Sc2TiZn3 in P4/mmm, (101) surface, 12.3 Å film
functional: SOGGA
work function Φ: 3.62 eV

1T-HfTe2 in P-3m1
functional: DFT-LDA
mean density of states in a window of roughly ±0.4 eV centred on EF: 0.280 states/eV per atom

Nb₅Ge(010) in Cmmm, #65, d_slab = 20.3 Å
functional: vdW-DF
remark: doubtful: it includes the strain energy of another functional's geometry
surface energy per unit area: 2.50 J/m2

aluminum nitride in P6̄m2, #187
functional: r²SCAN+rVV10
volume: 11.9 Å3/atom
expt.: AlN (P63mc): volume 10.43 Å³/atom (diffraction)